- RbCsSe in P4/nmm: DFT (PBEsol) volume per atom 44.6 Å3/atom
- zirconium trichloride in P63/mcm: r2SCAN+D4 volume per atom 27.1 Å3/atom [expt.: ZrCl3 (C2/m): volume = 40.84 Å³/atom (diffraction)]
- Ba2AsTe in R-3m: DFT (PBE) volume per atom 41.1 Å3/atom
- Ag2TcI6 in R-3: HSE06+D3 magnetic moment per atom 0.00 Bohr magnetons per atom
- lead selenite in P21/c: DFT (PBE) density 6.21 g/cc, formation energy with respect to competing phases -60 meV atom⁻¹, energy of cohesion 4.02 eV atom⁻¹ [expt.: PbSeO3 (molybdomenite, P21/m): density = 7.07 g/cm³ (synthetic)]
- MnFe(BO3)(CO3) in P2/c: DFT (r2SCAN) largest local moment 4.07 μB, volume magnetization μ_0M 0.00 T, lowest energy among non-FM spin configurations, referenced to FM -131 meV per magnetic atom
- HgPd2Sr in R-3m: DFT (r2SCAN) shear modulus 31 GPa, elastic modulus 82 GPa
- YFeB4 in Cmmm, no spin: DFT (r2SCAN) shear modulus 202 GPa, elastic modulus 466 GPa
- S4P2F12 in P-1: r2SCAN+D4 magnetic moment per atom 0.00 Bohr magnetons per atom
- Co23Zr6 in Fm-3m: DFT (r2SCAN) ΔE_f -0.20 eV atom⁻¹
- NiBr4 in P-3m1: r2SCAN+rVV10 (remark: the magnetic order is undecided) magnetic moment per atom 0.40 Bohr magnetons per atom
- Ga2MnI8 in C2/m: r2SCAN+U+rVV10 magnetic moment per atom 0.00 Bohr magnetons per atom
- AlAuRb2C6 in Pmm2: DFT (r2SCAN) ΔE_f 0.22 eV atom⁻¹
- V5Re2B8 in Immm: DFT (PBE) shear modulus 220 GPa, elastic modulus 532 GPa
- S2O2Cl6 in P-1: r2SCAN+D4 density 1.98 g/cc
- hexagonal NiFeGe: DFT (r2SCAN) magnetic moment per atom 0.00 Bohr magnetons per atom
- SnAg2BaSe4 in I222: hybrid DFT (HSE06) computed smallest direct band-gap energy E_g,dir 1.13 eV
- NaC4 in P-3m1: r2SCAN+rVV10 ΔE_f 0.04 eV atom⁻¹
- TlAg3Cs2P2 in R3m: r2SCAN+rVV10 volume per atom 28.2 Å3/atom
- SiO2 in P63/mmc, no spin: r2SCAN+U volume per atom 33.2 Å3/atom [expt.: SiO2 (P3221): volume = 12.54 Å³/atom (diffraction)]
- CrHgF6 in R-3: r2SCAN+rVV10 ΔE_f -2.35 eV atom⁻¹
- Ga7Ni9 in Pm-3m: DFT (r2SCAN) bulk modulus K 184 GPa
- Hg3Te2I2 in I213: hybrid DFT (HSE06) computed smallest direct band-gap energy E_g,dir 2.53 eV [expt.: Hg3Te2I2 (monoclinic, C2/c): band gap = 2.1 eV]
- Li2CuRe3O12 in P-1: DFT (r2SCAN) magnetic moment per atom 0.00 Bohr magnetons per atom